## orthorhombic SbGa2Al4P7 (Imm2, no. 44)
r²SCAN results
atomic volume: 21.7 A^3/atom

## Ge (germanium)
GFN1-xTB (tight binding) results
VRH shear modulus G: 32.60 GPa
Young's modulus (Voigt–Reuss–Hill average): 84.54 GPa
elastic tensor component C11: 103.6 GPa
elastic tensor component C12: 52.19 GPa
elastic tensor component C44: 38.20 GPa
Poisson's ratio from the Hill-averaged bulk and shear moduli: 0.297
observed: shear modulus 55 GPa (polycrystal, 298 K), Young's modulus 133 GPa (polycrystal, 298 K), C11 129.8 GPa (single crystal, 298 K), C12 48 GPa (single crystal, 300 K), C44 67 GPa (single crystal, 293 K, ultrasonic), Poisson's ratio 0.207 (isotropic average of measured elastic constants)

## 1T-silicon ditelluride (P-3m1, no. 164), uniaxial [1-100] strain of -2.4%
r2SCAN+D3(BJ) results
near-Fermi-level density of states (DOS, window half-width ≈ 0.2 eV): 0.367 states/eV per atom
Fermi-surface average of v_F: 5.383 10⁵ m/s
strain energy E_s: 2.446 meV per atom
uniaxial stress (tension positive): -1.090 GPa

## tetragonal Ni2CuMg5O8 (P4/mmm, no. 123)
OFR2 results
near-Fermi-level density of states (DOS, window half-width ≈ 0.4 eV): 0.117 states/eV per atom
spin polarization P close to the Fermi level: 31.96 %
max. atomic spin moment m_s: 1.612 μ_B

## tetragonal Mo6Ta (I4/mmm, no. 139)
r2SCAN+SOC results
near-Fermi-level density of states (DOS, window half-width ≈ 0.2 eV): 0.441 states/eV per atom

## tetragonal ZnSn2Mg3O6 (P4mm, no. 99), P = 4.5 GPa
HSE06+D3 results
atomic volume: 14.0 A^3/atom

## monoclinic C8H4Br2O2 (C2/c, no. 15)
HSE06+D3(BJ) results
theoretical minimum vertical band gap: 4.716 eV

## rhombohedral Ga3ZnCo4 (R-3m, no. 166)
PET-OMat-S (machine-learned potential) results
VRH shear modulus G: 80.05 GPa
Young's modulus (Voigt–Reuss–Hill average): 207.8 GPa
elastic tensor component C11: 299.4 GPa
elastic tensor component C12: 118.9 GPa
elastic tensor component C13: 96.73 GPa
elastic tensor component C33: 321.4 GPa

## trigonal Ti2NbCr3N6 (P3m1, no. 156)
HSE results
remark: doubtful
net magnetic moment μ: 0.59 Bohr magnetons per atom

## tetragonal Ru3AgCo3 (I4mm, no. 107)
PET-OMat-S (machine-learned potential) results
atomic volume: 13.2 A^3/atom

## AgIn5 (I4/mcm)
GGA-PBEsol results
bulk modulus B_0: 51 GPa

## orthorhombic NdCN2F (Cmcm, no. 63)
GGA-PBEsol results
max. atomic spin moment m_s: 2.840 μ_B

## ilmenite-type VCuO3 (R-3, no. 148), uniaxial [0001] strain of +3%
HSE results
theoretical bandgap: 1.46 eV

## Mn2NiSn (P4/mmm)
HSE results
atomic volume: 16.9 A^3/atom

## orthorhombic Ag2Co2Ca3SrN2 (Fmmm, no. 69)
GGA-PBEsol results
lowest ω_opt(Γ) (< 0 if imaginary): 26.12 cm⁻¹

## tetragonal AgMnHf (I4mm, no. 107)
MACE-MPA-0 (machine-learned potential) results
remark: doubtful: it relaxed to a cell whose proportions differ from the given one's by over 8%
elastic tensor component C44: 65.07 GPa
Poisson's ratio from the Hill-averaged bulk and shear moduli: 0.317
longitudinal sound speed in the polycrystalline material: 3.798 km/s
transverse sound velocity v_t of the polycrystalline aggregate: 1.966 km/s
elastic Debye temperature θ_D: 251.6 K

## FeTlAl (I4mm)
GGA-PBEsol results
near-Fermi-level density of states (DOS, window half-width ≈ 0.2 eV): 0.998 states/eV per atom
Fermi-surface average of v_F: 1.902 10⁵ m/s
spin polarization P close to the Fermi level: -61.70 %
max. atomic spin moment m_s: 1.364 μ_B
MAE per unit volume (positive for easy-axis anisotropy): 0.951 MJ/m³
atomic orbital magnetic moment (most magnetic element): 0.056 μ_B

## Cs2CAs2 (I4/mmm)
r²SCAN results
remark: doubtful
effective mass of electrons: 0.96 m₀

## MnIrZn4 (C2/m)
r²SCAN results
transverse sound velocity v_t of the polycrystalline aggregate: 2.777 km/s
elastic Debye temperature θ_D: 384.4 K

## tetragonal Rh6CrY (P4/mmm, no. 123)
HSE results
atomic volume: 14.4 A^3/atom

## triclinic C18H12N2S2 (P-1, no. 2)
r2SCAN+D3(BJ) results
remark: doubtful
length of lattice vector a: 3.789 Å

## tetragonal Pt2ScY (P4/mmm, no. 123)
r²SCAN results
calculated density: 11.21 g/cm3
mean nearest-neighbour distance: 2.889 Å
length of lattice vector a: 3.357 Å
lattice parameter c: 6.889 Å
mean bond length between the Sc site and its 8 nearest neighbours: 2.842 Å

## cubic GaCoRuTa (F-43m, no. 216), +1% equibiaxial strain in (111)
HISS results
net magnetic moment μ: 0.25 Bohr magnetons per atom

## trigonal Ni12V2Si7 (P-3, no. 147)
HSEsol results
near-Fermi-level density of states (DOS, window half-width ≈ 0.4 eV): 0.253 states/eV per atom
spin polarization P close to the Fermi level: -37.57 %
max. atomic spin moment m_s: 2.363 μ_B